When Rb2TeS2 (space group Cmc21, no. 36) (+3% biaxial strain in the (001) plane) is calculated with PET-OMAD-S+D3(BJ) (machine-learned potential), the total energy per atom referenced to zero strain is 7.762 meV/atom and the mean in-plane normal stress in the tension-positive convention is 1.364 GPa. When NiAs-type titanium monosulfide is calculated with SCAN+rVV10, the density of states N(E) averaged over approximately E_F ± 0.2 eV is 0.569 states/eV per atom and the average v_F is 2.784 10⁵ m/s. We ran r²SCAN on Bi2O2Se (space group I4/mmm) and found that its volume per atom is 18.7 Å3/atom. Experiment gives it a volume of 18.49 Å³/atom (diffraction). When palladium silicide (space group P4/nmm, no. 129) is calculated with PET-OMat-S (machine-learned potential), the volume per atom is 14.9 Å3/atom. Measurements on Pd2Si (P-62m) find a volume of 13.94 Å³/atom (diffraction). When PdNiGe2Si2 (space group R-3m, no. 166) is calculated with HISS, the density of states N(E) averaged over approximately E_F ± 0.2 eV is 0.261 states/eV per atom. When Hg2V2O7 (space group C2/m, no. 12) is calculated with PET-OMAD-S (machine-learned potential) (remark: without LO-TO splitting), the ω_max(Γ) is 888 cm^-1. We ran r2SCAN+D3(BJ)-ATM on hexagonal lanthanum oxide (space group P-3m1, no. 164) (+3% uniaxial strain along [11-20]) and found that its ⟨ε_∞⟩ is 4.449 and its n_avg (long-wavelength limit, mean over directions) is 2.109. When unstrained La2O3 (P-3m1) is measured, the electronic permittivity is 4 (refractive index squared) and the refractive index is 2.03 (at 589 nm). We ran HSE06 on Ti2SnS5Se (space group P3m1, no. 156) and found that its calculated direct gap E_g,dir is 0.508 eV. We ran LDA on TaW2Ru (space group C2/m, no. 12) and found that its volume per atom is 15.3 Å3/atom. We ran OFR2 on WCuAl4 (space group I4/mmm) and found that its volume per atom is 17.4 Å3/atom. We ran WC on TiMoNi2Zn2 (space group P-3m1, no. 164) and found that its density of states N(E) averaged over approximately E_F ± 0.2 eV is 0.430 states/eV per atom. We ran r²SCAN on K2N3Br (space group P4/mbm, no. 127) and found that its volume per atom is 21.4 Å3/atom. We ran PBEsol on zinc metastannate (space group R32, no. 155) and found that its E_form is -1.58 eV/atom. We ran PBEsol on Li4Cl3Br (space group Pm-3m, no. 221) (+2.4% biaxial strain in the (001) plane) (remark: without LO-TO splitting) and found that its ω_max(Γ) is 336 cm^-1. We ran PBEsol on Ti3Li (space group P4/mmm, no. 123) and found that its E_form is 0.16 eV/atom. We ran HSE06 on Zn3TeS2 (space group I212121, no. 24) (+2% biaxial strain in the (001) plane) and found that its calculated direct gap E_g,dir is 1.879 eV.